- α-PbO, under biaxial strain of -1.5% in the (001) plane: PET-OMat-S+D3(BJ) (machine-learned potential) (remark: without LO-TO splitting) top zone-centre optical mode 422 cm⁻¹
- VMoN2 in R-3m: MACE-MPA-0 (machine-learned potential) (remark: without LO-TO splitting) top zone-centre optical mode 460 cm⁻¹
- CdSTe₄ in Pmn2₁: MACE-MPA-0 (machine-learned potential) (remark: without LO-TO splitting) top zone-centre optical mode 271 cm⁻¹
- Pb₂SeTe in R-3m, under biaxial strain of +2% in the (0001) plane: PBEsol (remark: without LO-TO splitting) top zone-centre optical mode 119 cm⁻¹
- Sn₃CdMgSe₅ in Cm: PET-MAD-S 1.6 (machine-learned potential) (remark: without LO-TO splitting) top zone-centre optical mode 210 cm⁻¹
- 6H-SiC in P6₃mc: PBE (remark: without LO-TO splitting) top zone-centre optical mode 919 cm⁻¹; vs experiment: SiC (3-layer polytype, F-43m): highest zone-centre phonon 795 cm⁻¹ (Raman)
- CuAu-I ordered InGaAs₂, under biaxial strain of -0.8% in the (001) plane: r2SCAN (remark: without LO-TO splitting) top zone-centre optical mode 251 cm⁻¹
- Cs₂BiSbTe₄ in C2/m: PBEsol (remark: without LO-TO splitting) top zone-centre optical mode 142 cm⁻¹
- BiSbI₆, sheet, +0.8% equibiaxial in-plane strain: PBEsol (remark: without LO-TO splitting) top zone-centre optical mode 165 cm⁻¹
- ZnSnPAs in P3m1: PBEsol (remark: without LO-TO splitting) top zone-centre optical mode 320 cm⁻¹
- WMoSe₄ in P-6m2, under biaxial strain of +0.75% in the (0001) plane: PET-OMat-S+D3(BJ) (machine-learned potential) (remark: without LO-TO splitting) top zone-centre optical mode 345 cm⁻¹
- C16 Zr₂Rh, under biaxial strain of -0.75% in the (001) plane: PET-OMat-S (machine-learned potential) (remark: without LO-TO splitting) top zone-centre optical mode 206 cm⁻¹
- hexagonal GaN: MACE-MPA-0 (machine-learned potential) (remark: without LO-TO splitting) top zone-centre optical mode 652 cm⁻¹; vs experiment: highest zone-centre phonon 692 cm⁻¹ (300 K, inelastic x-ray scattering)
- Mg₂SSe in R3m: PBEsol (remark: without LO-TO splitting) top zone-centre optical mode 382 cm⁻¹
- ScInN₂ in R-3m: r2SCAN (remark: without LO-TO splitting) top zone-centre optical mode 628 cm⁻¹
- Ag₂CoSn in Pmm2: MACE-MPA-0 (machine-learned potential) (remark: without LO-TO splitting) top zone-centre optical mode 176 cm⁻¹